First-principles data

Compound, Symmetry, Theory, Average volume per atom [Å³ per atom], lab value
YbAuGaAl2, I4mm, r2SCAN, 19.3, -
monoclinic PdPtSb4, No. 14, r2SCAN, 23.0, -
orthorhombic iron vanadate, No. 30, r²SCAN+U, 10.1, FeVO4 (Cmcm): volume = 11.86 Å³/atom (diffraction)
Sr4Al6O12S, I-43m, r2SCAN, 17.3, -
trigonal TaVCSe2, No. 156, r²SCAN+rVV10, 16.1, -
orthorhombic Y2FeNi9, No. 65, r2SCAN, 13.4, -
monoclinic Li4NiGeO6, No. 5, r²SCAN+U, 8.1, -
tetragonal Li2TlAlSe4, No. 82, r²SCAN+rVV10, 24.8, -
tetragonal Al2SiSe, No. 122, r2SCAN, 23.4, -
KPuGeS3, P21/m, r²SCAN+rVV10, 27.3, -
Y8PtS3, P63mc, r²SCAN+rVV10, 27.0, -
monoclinic ZnAl2VO6, No. 15, r²SCAN+U, 10.8, -
monoclinic C2H10MoN2O10S2, No. 15, r²SCAN+U+rVV10, 9.0, "volume = 9.45 Å³/atom (293 K, diffraction)"
AgIO4, I41/a, r2SCAN, 14.2, volume = 14.51 Å³/atom (diffraction)
tetragonal Ca2PdCu3P4, No. 115, r2SCAN, 16.1, -
rhombohedral Cd3GeBr8, No. 166, r²SCAN+rVV10, 28.9, -